DFT results

| formula | space group | functional | volume [Å³ per atom] | observed |
|---|---|---|---|---|
| CaYAgS3 | R3m | DFT-r2SCAN | 23.4 | - |
| Tl2MgSe2 | P-3m1 | DFT-r2SCAN | 28.3 | - |
| Si6XeO12 | R-3 | DFT-r2SCAN | 17.1 | - |
| Cu2AuPSe4 | Pmn21 | DFT-r2SCAN | 21.6 | - |
| LiTaMoO6 | P31c | DFT-r2SCAN | 10.9 | - |
| Mg3AsP | R-3 | r2SCAN+rVV10 | 21.5 | - |
| Mo3B4 | Immm | DFT-r2SCAN | 9.6 | - |
| Sc2TcAu | P4/mmm | DFT-r2SCAN | 17.9 | - |
| SrYB4 | P6/mmm | DFT-r2SCAN | 13.1 | - |
| BaS2 | C2/c | DFT-r2SCAN | 29.8 | volume = 29.04 Å³/atom (diffraction) |
| Dy2Ge2O7 | P21/c | DFT-r2SCAN | 12.2 | - |
| tetragonal perovskite SrNbO3 | I4/mcm | DFT-r2SCAN | 13.1 | SrNbO3 (Pnma): volume = 13.07 Å³/atom (diffraction) |
| VO2F | Pc | DFT-PBEsol | 12.8 | - |
| YAsTe4 | P4mm | r2SCAN+D4 | 29.0 | - |
| Cs2PdCl4F | Cmmm | DFT-r2SCAN | 31.3 | - |
| orthorhombic antiperovskite Sr3SiO | - | r2SCAN+rVV10 | 25.3 | volume = 25.54 Å³/atom (diffraction) |
| Hg2SO4 | C2 | r2SCAN+rVV10 | 16.2 | Hg2SO4 (P2/c): volume = 16.61 Å³/atom (diffraction) |
| CuBr | Fm-3m | DFT-HSE06 | 19.8 | CuBr (F-43m): volume = 23.09 Å³/atom (diffraction) |
| Li2LaIn | Fm-3m | DFT-r2SCAN | 22.7 | - |
| TiRuGe | Ima2 | DFT-r2SCAN | 14.8 | - |
| BaO | P4/nmm | DFT-r2SCAN | 20.5 | - |
| CdAs | Pbca | r2SCAN+rVV10 | 23.5 | - |
| Lu2IrSiTe | P63/mmc | DFT-r2SCAN | 22.8 | - |
| SrPtSn | Pnma | DFT-r2SCAN | 24.4 | volume = 23.97 Å³/atom (diffraction) |